Computed values

At the DFT (r2SCAN) level, Sc_Ti in TiRu4Ge3 (I4/mmm, No. 139) (on 1 of 4 sublattice sites) shows a lattice constant a of 4.271 Å, a lattice constant c of 12.07 Å, a mean distance from the doped site to its 8 nearest neighbours of 2.677 Å and a change in volume per atom of 0.558 %.
According to SG4, Al_Si in ZrCoSi (Pnma, No. 62) (on 1 of 8 sublattice sites) has a substitution energy of 1.58 eV.
According to vdW-DF2, La2Y3 (0001) (R-3m, No. 166) (film 14.5 angstroms in thickness) has a density of states within about 0.2 eV of the Fermi level of 2.089 states/eV per atom.
According to DFT (r2SCAN), LaY5Bi6 (010) (C2/m, No. 12) (film 13.4 angstroms in thickness) has a mean distance to the nearest neighbour of 3.121 Å, a distance between the film's outermost nuclei of 11.71 Å and a shortest distance between two atoms of 3.039 Å.
At the hybrid DFT (HSE06) level, Zr3SiN (Cmcm) shows a density of states within about 0.2 eV of the Fermi level of 0.365 states/eV per atom.
At the MS-PBEl level, MnRu5 (Amm2, No. 38) (remark: doubtful: it includes the strain energy of another functional's geometry) shows a formation energy of 0.05 eV per atom.
According to DFT (r2SCAN), Hf_Nb in Zr4NbAu3 (P4/mmm, No. 123) (on 1 of 4 sublattice sites) has a density of states within about 0.4 eV of the Fermi level of 0.935 states/eV per atom.
According to MS0, TiTe (I4_1md, No. 109) has a theoretical gap between filled and empty levels of 0.000 eV.
According to DFT (r2SCAN), SrO3 (Aea2) has a hole mass (harmonic mean over directions) of 2.106 m_e, a shear modulus (Hill average) of 19.51 GPa, a Young's modulus (Hill average) of 53.30 GPa, a Poisson's ratio (Hill average) of 0.365, a longitudinal speed of sound in a polycrystal of 4.838 km/s and a transverse speed of sound in a polycrystal of 2.227 km/s.
According to DFT (r2SCAN), S_P in Y8GeP3Se4 (R-3m, No. 166) (on 1 of 6 sublattice sites) has a lattice constant a of 8.093 Å, a lattice constant c of 20.08 Å, a mean distance from the doped site to its 6 nearest neighbours of 2.826 Å and a change in volume per atom of -0.431 %.
At the r2SCAN+rVV10 level, Ni_Fe in CoCrFeO4 (Imma, No. 74) (on 1 of 4 sublattice sites) (remark: not the ground state) shows a density of states within about 0.4 eV of the Fermi level of 0.387 states/eV per atom, a spin polarisation near the Fermi level of 8.98 %, a net spin moment of the cell of 40.34 μB and a largest spin moment on one atom of 3.871 μB.
According to vdW-DF3-opt1, Y3Ge2 (101) (P4/mbm, No. 127) (film 7.3 angstroms in thickness) (remark: doubtful: it includes the strain energy of another functional's geometry) has a surface energy of 1.55 J/m².
At the TM level, As_P (next to 3 Hf, 1 Sc and 2 Y) in YScHf2P4 (P2/m, No. 10) (on 1 of 16 sublattice sites) (remark: doubtful: it includes the strain energy of another functional's geometry) shows a substitution energy of 0.43 eV.
According to DFT (r2SCAN), ordered Sc0.2In0.8N (100) (I4/m, No. 87) (film 3.6 angstroms in thickness) has a mean distance to the nearest neighbour of 2.156 Å, a distance between the film's outermost nuclei of 3.235 Å and a shortest distance between two atoms of 2.101 Å.
At the DFT (r2SCAN) level, In2Ga2AlAs5 (I-4m2, No. 119) shows a formation energy of -0.45 eV per atom.
At the rev-vdW-DF2 level, LaCN2F (110) (P2_1/m, No. 11) (film 9.4 angstroms in thickness) shows a theoretical smallest direct gap of 3.261 eV.
At the r2SCAN+D3(BJ)-ATM level, I_Br in Ba3InSe4Br (Fmmm, No. 69) (on 1 of 4 sublattice sites) shows a theoretical widest gap near the Fermi level of 2.650 eV and a theoretical gap between filled and empty levels of 2.650 eV.
At the hybrid DFT (HSE06) level, Zr4Pt2Pd2Al3Ga (Imm2) (remark: doubtful: it includes the strain energy of another functional's geometry) shows an energy of mixing from Zr2PtPdGa2 and Zr2PtPdAl2 in the P-6m2 structure of 1.871 meV/atom.
At the HSEsol level, Ag_Au (next to 6 Al) in Sr2Au5Al5 (Pmmm, No. 47) (on 1 of 10 sublattice sites) shows a density of states within about 0.4 eV of the Fermi level of 0.309 states/eV per atom.
According to SevenNet-l3i5 (machine-learned potential), V_F^{×} (site 5 of 8) in CaZn3F8 (Cm, No. 8) (36-atom host supercell, chemical potentials taken from the elemental phases) has a formation energy of 4.11 eV.
At the OFR2 level, Cr2GaC (R3m, No. 160) shows a density of states within about 0.2 eV of the Fermi level of 0.679 states/eV per atom and a mean Fermi velocity of 2.902 10⁵ m/s.
According to MS0, H_i^{×} in MgZn2O3 (P-3m1, No. 164) (48-atom supercell) has a theoretical widest gap near the Fermi level of 1.677 eV and a theoretical gap between filled and empty levels of 0.000 eV. In the lab, MgZn2O3 (alloy, P63mc) shows a band gap of 3.99 eV (film, optical transmission).
According to r2SCAN+rVV10, a two-dimensional structure of La2SeF2Cl2 (R-3m, No. 166) (1 layer thick) has an ionization energy of 7.00 eV.
At the DFT-PBEsol level, Mn_Co^{×} in Mn4Co3 (R-3, No. 148) (28-atom supercell) (remark: doubtful) shows a density of states within about 0.4 eV of the Fermi level of 0.891 states/eV per atom, a spin polarisation near the Fermi level of 49.02 %, a net spin moment of the cell of 48.81 μB and a largest spin moment on one atom of 2.720 μB.